Simulation summary

With r2SCAN+rVV10, we obtain for CoTaTe₂ (P2₁/c, monoclinic) a shear modulus of elasticity of 20 GPa and an E of 51 GPa. Calculations on MgMnN₂ (Pnma, orthorhombic) with r2SCAN yield a shear modulus of elasticity of 70 GPa and an E of 183 GPa. With r2SCAN, we obtain for PtAg₂ (P3̄m1, trigonal) a shear modulus of elasticity of 49 GPa and an E of 134 GPa. Calculations on OsAsP (P2/m, monoclinic) with r2SCAN yield a shear modulus of elasticity of 150 GPa and an E of 359 GPa. With r2SCAN, we obtain for LaAuSn₂ (P4/nmm, tetragonal) a shear modulus of elasticity of 28 GPa and an E of 72 GPa. Experimentally, SnTe (Fm-3m) has a shear modulus of 20.8 GPa (isotropic average of measured elastic constants) and a Young's modulus of 51.2 GPa (ultrasonic pulse echo). With PBEsol, we obtain for β-SnTe a shear modulus of elasticity of 30.3 GPa and an E of 75 GPa. Calculations on FeCo₃Al₂ (P3̄m1, trigonal) with r2SCAN yield a shear modulus of elasticity of 118 GPa and an E of 293 GPa. With r2SCAN, we obtain for BaZnOS (Cmcm, orthorhombic) a shear modulus of elasticity of 39 GPa and an E of 99 GPa. Calculations on IrSbTe (P2₁3, cubic) with r2SCAN yield a shear modulus of elasticity of 89 GPa and an E of 218 GPa. Calculations on YO (R3̄m, rhombohedral) with r2SCAN yield a shear modulus of elasticity of 52.1 GPa and an E of 135 GPa. Calculations on TiMo₃N₄ (Pm3̄m, cubic) with r2SCAN yield a shear modulus of elasticity of 66 GPa and an E of 184 GPa. With r2SCAN, we obtain for LiMgVO₄ (Cmcm, orthorhombic) a shear modulus of elasticity of 61 GPa and an E of 152 GPa. Calculations on TiFeSi (P6̄2m, hexagonal) with r2SCAN yield a shear modulus of elasticity of 100 GPa and an E of 249 GPa. Calculations on LaMn2GeN (Cmcm) with r2SCAN yield a shear modulus of elasticity of 67 GPa and an E of 163 GPa. Calculations on Ag₂Se (Pnma, orthorhombic) with r2SCAN yield a shear modulus of elasticity of 15 GPa and an E of 42 GPa. With r2SCAN, we obtain for Ba₂NiUO₆ (Fm3̄m, cubic) a shear modulus of elasticity of 59 GPa and an E of 152 GPa. With r2SCAN, we obtain for In₂GeTe (I4̄2d, tetragonal) a shear modulus of elasticity of 21 GPa and an E of 54 GPa. With r2SCAN+rVV10, we obtain for K2TeI6 (P21/c) a shear modulus of elasticity of 5 GPa and an E of 14 GPa. Calculations on SrPdSn₃ (I4mm, tetragonal) with r2SCAN+rVV10 yield a shear modulus of elasticity of 21 GPa and an E of 57 GPa. Calculations on Sc₂V₂O₇ (C2/m, monoclinic) with r2SCAN+U yield a shear modulus of elasticity of 54 GPa and an E of 146 GPa. Calculations on K₂LiBO₃ (C2, monoclinic) with r2SCAN yield a shear modulus of elasticity of 20 GPa and an E of 53 GPa. Calculations on CaAs₂P (P1̄, triclinic) with r2SCAN+rVV10 yield a shear modulus of elasticity of 31 GPa and an E of 77 GPa. With r2SCAN+rVV10, we obtain for Ag₂MgGeS₄ (I4̄, tetragonal) a shear modulus of elasticity of 15 GPa and an E of 41 GPa. Calculations on Mg₂Al₂Te₂Se₃ (P3̄m1, trigonal) with r2SCAN yield a shear modulus of elasticity of 15 GPa and an E of 38 GPa. Measurements on Nb2SnC (P63/mmc) find a Young's modulus of 216 GPa. Calculations on Nb₂SnC MAX phase (P6₃/mmc, hexagonal) with r2SCAN yield a shear modulus of elasticity of 85 GPa and an E of 220 GPa. Calculations on LiNbO3-type MgSnO₃ with r2SCAN yield a shear modulus of elasticity of 98.9 GPa and an E of 250 GPa. Calculations on Li₄(OH)₃Br (P2₁/m, monoclinic) with r2SCAN yield a shear modulus of elasticity of 11 GPa and an E of 27 GPa. Calculations on LiCu₂SbS₄ (I4̄2m, tetragonal) with r2SCAN+rVV10 yield a shear modulus of elasticity of 23 GPa and an E of 62 GPa. Calculations on AgHg₂AlTe₄ (I4̄, tetragonal) with r2SCAN+rVV10 yield a shear modulus of elasticity of 15 GPa and an E of 40 GPa. Calculations on cubic Laves phase HfCo₂ with r2SCAN yield a shear modulus of elasticity of 90 GPa and an E of 233 GPa. Calculations on CuAu-I-type MnPt with r2SCAN yield a shear modulus of elasticity of 95 GPa and an E of 243 GPa. With r2SCAN+U, we obtain for AgFe(SeO4)2 (C2/m) a shear modulus of elasticity of 24 GPa and an E of 62 GPa.